Simulation summary

Formula & Space group & Case & Theory & Remark & Result & measured \\
\hline
Ge$_2$N$_2$O & Cmc2$_1$, no. 36 & - & DFT-PBE & - & atomic volume 14.4 Å³ per atom & volume 13.68 Å³/atom (diffraction) \\
SnZnTe$_2$ & - & isolated sheet, bilayer, 180° twist, Te on top of Te & HSEsol & doubtful & electron affinity 5.38 eV & - \\